Calculated properties

MgYRhCu (No. 216) was studied in DFT (LDA), where its volume equals 16.9 Å³/atom.
Within DFT (r2SCAN), YAlF6 (Fm-3m) (+3% biaxial strain in the (001) plane) is found to have a density of 2.880 g/cm³, a mean distance to the nearest neighbour of 1.869 Å, a shortest distance from Al to its first shell of neighbours of 1.793 Å, a longest distance from Al to its first shell of neighbours of 1.854 Å and a strain normal to the (001) plane of -0.525 %.
Within DFT (PBEsol), Ba2CaRuO6 (No. 87) (remark: not the ground state) is found to have a density of states within about 0.2 eV of the Fermi level of 0.528 states/eV per atom, a spin polarisation near the Fermi level of 80.58 %, a shear modulus (Hill average) of 40.81 GPa, a Young's modulus (Hill average) of 110.1 GPa, an elastic constant C11 of 192.1 GPa and an elastic constant C12 of 94.71 GPa.
Ta2Mo (No. 164) was studied in EAM (force field), where its bulk modulus equals 208 GPa.
C15 TaV2 (No. 227) was studied in hybrid DFT (HSE06), where its density of states within about 0.4 eV of the Fermi level equals 1.151 states/eV per atom.
CdTa3B8 (P6/mmm) was studied in DFT (PBEsol) (remark: doubtful: the cell is unstable against strain in DFT), where its elastic constant C11 equals 537.0 GPa, its elastic constant C12 equals 88.00 GPa, its elastic constant C13 equals 80.01 GPa, its elastic constant C33 equals 142.7 GPa and its elastic constant C44 equals -18.54 GPa.
Within rSCAN, InAlPAs (No. 25) is found to have a volume of 24.1 Å³/atom.
Ga3NPSb (P3m1) was studied in hybrid DFT (HSE06) (remark: doubtful: it includes the strain energy of another functional's geometry), where its energy of formation equals -0.02 eV/atom.
BaCaGe4O10 (P1) was studied in DFT (r2SCAN) (remark: without LO-TO splitting), where its top optical phonon equals 847 cm-1.
PNO (No. 24) (biaxially strained by -3% in the (010) plane, cell otherwise fixed) was studied in v2-sregTM, where its calculated smallest direct gap equals 5.779 eV.
When MgTe (F-43m) is measured, the band gap is 3.5 eV (quoted in the Experimental column of Table 1). Within PBEsol0, MgTe (magnesium telluride) (No. 136) is found to have a calculated smallest direct gap of 3.936 eV.
Ga2Al3As3Sb2 (No. 44) was studied in DFT (PBEsol) (remark: without LO-TO splitting), where its top optical phonon equals 361 cm-1.
Within DFT (LDA), La8Se11S (No. 6) (remark: doubtful: it includes the strain energy of another functional's geometry) is found to have an energy of formation of -2.06 eV/atom.
Within DFT (PBEsol), Cd4SnSe5 (I4/mmm) (remark: without LO-TO splitting) is found to have a top optical phonon of 164 cm-1.
Within DFT (PBEsol), Na2TaBiO6 (No. 225) is found to have a volume of 13.1 Å³/atom.
RbTlCuAuI4 (C2) was studied in DFT (PBEsol) (remark: doubtful: the cell and its end members may not have kept one structure), where its energy of mixing from RbTlAu2I4 and RbTlCu2I4 in the I222 structure equals -4.757 meV/atom.
Measurements on unstrained InGaO3 (β-Ga2O3 type, C2/m) find a band gap of 3.3 eV (approximate). InGaO3 (No. 36) (uniaxial strain ε = +1.5% along [100]) was studied in HSE06+D3(BJ), where its calculated band gap equals 3.29 eV.
BeHgZn2S4 (R3m) (-1.5% uniaxial strain along [1-100]) was studied in DFT (r2SCAN), where its lowest optical phonon at the zone centre (negative if imaginary) equals 27.99 cm⁻¹, its mean electronic relative permittivity equals 6.029 and its long-wavelength refractive index (mean over directions) equals 2.455.
LaAgTe2 (No. 19) was studied in N12, where its hole mass (harmonic mean over directions) equals 0.596 m_e.
In4Al3P4As3 (No. 160) was studied in DFT (r2SCAN), where its lowest optical phonon at the zone centre (negative if imaginary) equals 32.93 cm⁻¹, its mean lattice thermal conductivity at 300 K equals 21.89 W/(m K), its lattice thermal conductivity across the c axis at 300 K equals 26.18 W/(m K), its lattice thermal conductivity along the c axis at 300 K equals 13.31 W/(m K) and its mean lattice thermal conductivity at 300 K with a single isotope of each element equals 21.95 W/(m K).
Sr3ZnIn2 (P4/mmm) (on the lattice of Sr3MgIn2) was studied in SG4, where its density of states within about 0.2 eV of the Fermi level equals 0.656 states/eV per atom.
CsLiZrBr4Cl2 (No. 5) was studied in rev-vdW-DF2, where its volume equals 35.4 Å³/atom.
Within r²SCAN+SOC, Ti5NbAl2C4 (No. 156) is found to have a density of states within about 0.4 eV of the Fermi level of 0.317 states/eV per atom.
Within r²SCAN+SOC, CdSnAsSb (No. 8) is found to have a density of states within about 0.4 eV of the Fermi level of 0.072 states/eV per atom.